Crystal, Space group, Case, experimental value, Theory, Volume per atom [Å3/atom]
Mg4ZnO5, I4/m, -, -, r2SCAN, 9
ZrPdNiGa, "F-43m, #216", -, -, r2SCAN, 15
HfZrGe, "P4/nmm, #129", -, -, HSE06, 20
K5NaO2Po, "P4/mmm, #123", -, -, r2SCAN+D3(BJ)-ATM, 31
CsKGeCl6, "F-43m, #216", -, -, LDA+SOC, 25
YRh3P, "I4mm, #107", -, -, r2SCAN, 16
VRu2Zn, "P4/mmm, #123", at 8 GPa, -, r2SCAN+SOC, 13
TiVGe, "Pmmn, #59", -, -, PBEsol, 15
BSe, "Fmm2, #42", -, -, optPBE-vdW, 17
SiSn, "C2/c, #15", -, -, r2SCAN+rVV10, 27
MgSc2HfN4, "P2/m, #10", +1% uniaxial strain along [100], -, HISS+SOC, 11
Y2O2Te, "I4/mmm, #139", -, -, PET-MAD-S 1.6 (machine-learned potential), 19
Cd4HgSeTe4, "I-4m2, #119", -, -, LDA, 32
RhPt, P4/nmm, -, -, WC, 14
L12 TiRh3, -, -1.5% uniaxial strain along [111], unstrained TiRh3 (Pm-3m): volume = 13.96 Å³/atom (diffraction), PET-MAD-S 1.6 (machine-learned potential), 14
TaVB4, P6/mmm, 1 + 1 superlattice, -, BEEF-vdW, 9